[PET-OMat-S (machine-learned potential)] CrTiSiC3 (P3m1): volume = 11.6 Å³/atom
[DFT (PBEsol)] Au₅BiO₅ (C2/m, #12): volume = 15.5 Å³/atom
[PET-OMat-S (machine-learned potential)] CsNpAgS₃ (Cmcm, #63): volume = 28.2 Å³/atom; vs experimental value: volume = 26.86 Å³/atom (100 K, diffraction)
[PET-OMat-S (machine-learned potential)] TlSbTe2 (R-3m), at 3 GPa: volume = 31.8 Å³/atom; vs experimental value: TlSbTe2 (R-3m) at ambient pressure: volume = 32.93 Å³/atom (diffraction)
[DFT (PBEsol)] Mg2GeTe4 (I-42m): volume = 34.0 Å³/atom
[DFT (PBEsol)] MnFePt₂Ni₄ (Pmm2, #25), -0.8% biaxial strain in the (001) plane: volume = 12.0 Å³/atom
[DFT (PBEsol)] TiNi4Al5 (P4/mmm): volume = 12.5 Å³/atom
[DFT (PBEsol)] ordered SnS₀.₄Se₀.₄Te₀.₂ (R3m, #160) (remark: doubtful: this method may have relaxed the cell to another structure than the given one): volume = 26.1 Å³/atom
[HSE06 hybrid DFT] Ti2W3Ni (C2), at 8 GPa: volume = 14.8 Å³/atom
[r2SCAN+D3(BJ)] AlTaSe4 (P2/m): volume = 23.3 Å³/atom
[PET-MAD-S 1.6 (machine-learned potential)] CsLiZnS2 (I-4m2): volume = 23.2 Å³/atom
[DFT-LDA] L10 VIr (P4/mmm): volume = 13.2 Å³/atom; vs experimental value: volume = 14.00 Å³/atom (diffraction)